Calculated properties

Calculations on wolframite InTaO4 [P2/c] (-2% biaxial strain in the (010) plane) with DFT (PBEsol) yield a median optical transition energy of 7.422 eV, a strain energy E$_{s}$ of 8.976 meV atom⁻¹ and an average in-plane stress (tensile positive) of -5.740 GPa. With HSE06 hybrid DFT, we obtain for SnTi$_{3}$N [Cmcm] a computed electronic band gap of 0.00 eV. Calculations on Mo$_{5}$C$_{3}$ [I4/mcm] (at a pressure of 4 GPa) with r2SCAN meta-GGA yield a cell volume per atom of 11.4 Å3/atom. Calculations on LaCaSe$_{2}$ [P4/mmm] (biaxial ε$_{∥}$ = -0.75%, (001) plane) with r2SCAN meta-GGA yield an out-of-plane strain ε$_{⊥}$ for the (001) orientation of 0.199 %. Calculations on Ga$_{2}$S$_{3}$ [R-3m] (at a pressure of 1.5 GPa) with HSE06+D3(BJ) yield a computed electronic band gap of 0.82 eV. As measured, Ga2S3 (monoclinic, Cc) at ambient pressure has a band gap of 3.05 eV (single crystal, 300 K, thermoreflectance). With HSE06 hybrid DFT, we obtain for ZnN$_{6}$ [C2] (biaxial ε$_{∥}$ = -2%, (001) plane) (remark: doubtful) an electron effective mass of 1.37 m₀. With r2SCAN meta-GGA, we obtain for Cd$_{2}$Ba$_{7}$Li$_{2}$P$_{12}$O$_{40}$ [P-1] a cell volume per atom of 14.2 Å3/atom. Calculations on K$_{3}$AsS$_{4}$ [I-43m] with r2SCAN+D3(BJ)-ATM yield an electron effective mass of 0.74 m₀. With MACE-MPA-0 (machine-learned potential), we obtain for Bi$_{2}$GaIn [Amm2] a bulk modulus B$_{0}$ of 34 GPa. Calculations on Ag$_{2}$GeS$_{3}$ [Cc] with WC yield a reciprocal of the direction-averaged inverse hole effective mass of 0.245 m₀. Calculations on SrPd2Pb2 [P4/nmm] (on the lattice of SrPd2Sn2) with r2SCAN meta-GGA yield a N(E) within ~0.2 eV of E$_{F}$ of 0.493 states/eV per atom. Calculations on AlPd$_{3}$ [Fm-3m] with r2SCAN meta-GGA yield a N(E) within ~0.2 eV of E$_{F}$ of 0.362 states/eV per atom and a ⟨v$_{F}$⟩ of 6.670 10⁵ m/s.